formula & symmetry & case & theory & average volume per atom [Å3/atom] & observed \\
\hline
LaLi2 & P6/mmm & - & PBEsol & 25.7 & - \\
tetragonal SrTiO$_3$ (strontium titanate) & P4mm, tetragonal & - & r2SCAN+rVV10+SOC & 11.8 & SrTiO3 (Pm-3m): volume 11.85 Å³/atom (diffraction) \\
trigonal Hf$_5$NbC$_2$N$_4$ & P$\bar{3}$m1, trigonal & - & PBE & 11.9 & - \\
cubic Pr$_3$InC & Pm$\bar{3}$m, cubic & - & SevenNet-l3i5 (machine-learned potential) & 27.8 & - \\
hexagonal MoPtS$_4$ & P$\bar{6}$m2, hexagonal & - & rev-vdW-DF2 & 18.6 & - \\
In3Na5O4 & I4/mmm & - & MACE-MPA-0 (machine-learned potential) & 17.4 & - \\
SnSi4Ge5 & I-4m2 & - & LDA & 21.8 & - \\
1T-chromium diselenide & - & (0001)-plane biaxial strain: +1.5% & LDA & 19.0 & - \\
tetragonal Cd$_2$SeS & P$\bar{4}$m2, tetragonal & +1% uniaxial deformation along [100] & CHGNet 0.3.0+D3(BJ) (machine-learned potential) & 26.9 & - \\
Li4SnS3O & Cmc21 & - & SevenNet-l3i5 (machine-learned potential) & 17.7 & - \\
GeBi2S2Te2 & I-4m2 & at 8 GPa & MACE-MPA-0 (machine-learned potential) & 26.7 & - \\
zinc-blende gallium nitride & - & - & AM05 & 11.5 & GaN (P63mc): volume 11.52 Å³/atom (diffraction) \\
monoclinic Hg$_2$SSe & Cm, monoclinic & - & r2SCAN & 27.9 & - \\
rhombohedral CsBiF$_4$ & R$\bar{3}$m, rhombohedral & - & PBEsol & 19.5 & - \\
MgGeN2 & R3m & at 15 GPa & PBE & 11.2 & - \\
tetragonal La$_2$NiAlO$_6$ & P4/mmm, tetragonal & under 5 GPa pressure & SevenNet-0 (machine-learned potential) & 11.0 & - \\
tetragonal Li$_2$PdPbO$_4$ & I$\bar{4}$m2, tetragonal & - & PBEsol & 11.0 & - \\
CaMg2As2 & P-3m1 & - & SevenNet-l3i5+D3(BJ) (machine-learned potential) & 22.7 & volume 23.26 Å³/atom (diffraction) \\
Zr2TlC & P63/mmc & -3% biaxial strain in the (11-20) plane & PBEsol & 17.2 & - \\
monoclinic Cd$_5$S$_3$Se$_2$ & Cm, monoclinic & (001)-plane biaxial strain: +3% & Stillinger-Weber (force field) & 27.0 & - \\
trigonal MoVC & P3m1, trigonal & - & PET-OMat-S (machine-learned potential) & 11.8 & - \\
trigonal MgZnO$_2$ & P3m1, trigonal & - & PET-MAD-S 1.6 (machine-learned potential) & 11.8 & - \\
In6TeSSe4 & Cm & -3.6% biaxial strain in the (001) plane & PBE+D3(BJ) & 26.6 & - \\
monoclinic PbGe$_3$Si$_2$N$_8$ & C2, monoclinic & - & PBEsol & 11.6 & - \\
rhombohedral Sc$_3$InN$_4$ & R$\bar{3}$m, rhombohedral & - & PBE & 11.9 & - \\
alpha-aluminum & - & - & r2SCAN & 15.9 & volume 16.41 Å³/atom (diffraction) \\
tetragonal SrCaTa$_2$O$_6$ & I$\bar{4}$2m, tetragonal & (110)-plane biaxial strain: +3% & PBEsol & 13.2 & - \\
rock-salt titanium nitride & - & under 10 GPa pressure & PBE & 9.3 & TiN (Fm-3m) at ambient pressure: volume 9.51 Å³/atom (diffraction) \\
zinc-blende mercury selenide & - & - & Stillinger-Weber (force field) & 28.2 & volume 27.98 Å³/atom (diffraction) \\
Mo & Im-3m & - & r2SCAN & 15.7 & volume 15.57 Å³/atom (diffraction) \\
rutile magnesium fluoride & - & under 2.5 GPa pressure & PBEsol & 10.7 & MgF2 (P42/mnm) at ambient pressure: volume 10.88 Å³/atom (diffraction) \\
trigonal YInN$_2$ & P$\bar{3}$m1, trigonal & under 6 GPa pressure & PBEsol & 13.0 & - \\